Calculated properties

Ag<sub>3</sub>BiO<sub>3</sub> [R3c, #161] by optB86b-vdW -> density ρ 8.24 g/cm3, energy relative to competing phases 80 meV per atom
Hf<sub>4</sub>TiSn<sub>3</sub>O<sub>16</sub> [P2, #3], gap: G0W0 by r2SCAN with the gap of G₀W₀@r2SCAN, with independent particles -> maximum principal long-wavelength index of refraction 2.02, effective single-oscillator energy 10.4 eV
Ti<sub>2</sub>NbTe<sub>6</sub> [P-31m, #162] by r2SCAN+rVV10 -> V/N 27.4 Å³ per atom
V2WO8 [Cmm2], (100) surface by r2SCAN+rVV10 -> IP 8.56 eV
Rh3Bi2S2 [R-3m] by r2SCAN, intrinsic part, bands filled at 300 K (remark: without its moments) -> spin-Hall conductivity (SHC) at the r²SCAN level 289 ħ/e S/cm, SHC for spin along the spin-current direction (r2SCAN) 69 ħ/e S/cm
Bi2As2O5S [P-1], (010) surface by r2SCAN+D4 -> IP 5.48 eV
TlDySe2 [R-3m] by r2SCAN+rVV10 -> V/N 28.5 Å³ per atom
ErReO<sub>5</sub> [I-4, #82] by PBE0, of the electrons alone, at long wavelengths -> birefringence 0.024, refractive index 1.600
LiSn [Cmcm, #63] by rev-vdW-DF2 -> V/N 21.9 Å³ per atom; vs experimental value: LiSn (P2/m): volume 20.53 Å³/atom (diffraction)
Li2Se2 [P63/mmc] by r2SCAN+D4 -> theoretical minimum direct band gap 0.53 eV
Sc<sub>4</sub>Ir<sub>7</sub>As<sub>6</sub> [Im-3m, #229] by r2SCAN -> heat of formation -0.84 eV atom⁻¹
Sc<sub>5</sub>PS<sub>4</sub> [I4/m, #87] by phonons alone in PBEsol, at 300 K -> electronic mean free path ℓ at T = 300 K 5.2 nm
Sr<sub>2</sub>LaV<sub>2</sub>O<sub>7</sub> [I4/mmm, #139], double counting: following, bands: r2scan, kelvin: 600 by r2SCAN+DMFT at 600 K, paramagnetic, with an assumed rate for phonons -> DMFT resistivity at 600 K 248 uOhm cm
KBeN [I4/mmm] by HSE06 -> theoretical VBM–CBM gap 1.98 eV
Li3Mn3Sn2 [C2/m], double counting: fixed, bands: r2scan, kelvin: 600 by r2SCAN+DMFT at 600 K with a fixed double counting, paramagnetic, with an assumed rate for phonons -> DMFT resistivity at 600 K 290 uOhm cm, S(600 K) from paramagnetic DMFT 3 μV/K
WMo6 [R-3m] by r2SCAN+D4 -> heat of formation 0.00 eV atom⁻¹
(0001)-oriented Sb<sub>2</sub>Te<sub>3</sub> surface [P-3m1, #164] by r2SCAN+rVV10 -> IP 5.12 eV
TiCoBi [F-43m, #216], gap: HSE06, wavelength: 365, period: 100, width: 30, height: 150 by an index that was given by hand (remark: with an index that was given by hand) -> wire-grid polarizer extinction ratio at 365 nm 58.9 dB, WGP transmittance at 365 nm 59 %, 365 nm refractive index (RI) of the film 3.93, imaginary refractive index k of the film at 365 nm 2.54
TlLa<sub>2</sub>NbMo<sub>2</sub>O<sub>12</sub> [P4/nbm, #125] by r2SCAN -> heat of formation -2.73 eV atom⁻¹
WMoO<sub>6</sub> [R-3, #148] by r2SCAN+U (remark: without LO-TO splitting) -> highest Γ-point phonon frequency 1033 cm-1
VSe [P6<sub>3</sub>/mmc, #194] by r2SCAN -> phonon mean free path at 50% cumulative lattice thermal conductivity at 300 K (BTE, r2SCAN) 24.0 nm, fractional four-phonon contribution to the inverse lifetime of heat-carrying phonons at 300 K from Boltzmann transport theory at the r2SCAN level 10.0 %
DyAl<sub>2</sub>C<sub>2</sub> [P-3m1, #164] by r2SCAN -> heat of formation -0.44 eV atom⁻¹
Be<sub>3</sub>H<sub>2</sub>F<sub>4</sub> [C2, #5] by r2SCAN+rVV10 -> density ρ 2.04 g/cm3, energy relative to competing phases 35 meV per atom, atomisation energy per atom 4.54 eV atom⁻¹
AlTi<sub>3</sub>Si<sub>3</sub>O<sub>12</sub>N [R3, #146] by r2SCAN -> ε<sub>inf</sub> 4.15, lowest zone-center optical phonon frequency 171 cm-1, highest zone-centre vibrational frequency including the LO shift 1070 cm-1